PET-MAD-S 1.6 (machine-learned potential) run on HfPdGeSi [Pmn21, #31] finished: bulk modulus K = 122 GPa
DFT (PBEsol) run on TaNb2Au6In3 [Cmmm, #65] finished: E_f = -0.14 eV/atom
rVV10 run on C2CuN2S2 [P21/c, #14] (remark: without LO-TO splitting) finished: highest-frequency Γ mode without LO–TO splitting = 2082 cm^-1
r2SCAN meta-GGA run on Sr2Ag2MgO2Se2 [I4/mmm, #139] finished: E_f = -1.87 eV/atom
r²SCAN+D3(BJ)-ATM run on Na2HfCl4Br2 [I4/m, #87] finished: conduction-band effective mass = 2.78 m₀
WC run on ordered Hf0.5Zr0.5TaGe [I4mm, #107] (remark: doubtful: it includes the strain energy of another functional's geometry) finished: E_f = -0.65 eV/atom
HSE06 hybrid DFT run on AlNi2Cu3 [P6/mmm, #191] finished: E_f = 0.04 eV/atom
r2SCAN meta-GGA run on ordered Cd0.5Hg0.25Zn0.25Se [P3m1, #156] finished: density ρ = 6.105 g/cm^3, average nearest-neighbor distance = 2.582 angstrom, unit cell dimension a = 4.251 angstrom, unit cell dimension c = 14.02 angstrom, average nearest-neighbor distance at the 4-coordinate Se site = 2.614 angstrom
DFT (PBEsol) run on CdAlPS [R3m, #160] finished: lowest Γ-point phonon frequency excluding acoustic modes (imaginary reported as negative) = 67.97 cm^-1, mean clamped-ion dielectric constant = 7.226, zero-frequency electronic refractive index (directional average) = 2.688
r²SCAN+rVV10 run on SnPtSe4 [Imma, #74] finished: E_f = -0.45 eV/atom
r2SCAN meta-GGA run on AuAlSeTe [I212121, #24] finished: average volume per atom = 27.3 Å³/atom
HSE06 hybrid DFT run on NbCo3Al2 [P4/mmm, #123], at 20 GPa finished: computed energy band gap = 0.00 eV
HSE06+D3(BJ) run on AgAuCl4 [C2/c], -2% biaxial strain in the (001) plane finished: average volume per atom = 23.7 Å³/atom; vs experimental value: unstrained AgAuCl4 (C2/c): volume = 24.88 Å³/atom (diffraction)
SOGGA11 run on TiCu2 [Cmcm, #63] finished: E_f = -0.10 eV/atom
DFT-LDA run on IBr [P21/c] (remark: without LO-TO splitting) finished: highest-frequency Γ mode without LO–TO splitting = 203 cm^-1
DD-r²SCANH run on BaHfN2 [P4/nmm] finished: computed E_g^dir = 2.537 eV; vs experimental value: smallest direct gap = 2.18 eV (298 K, diffuse reflectance)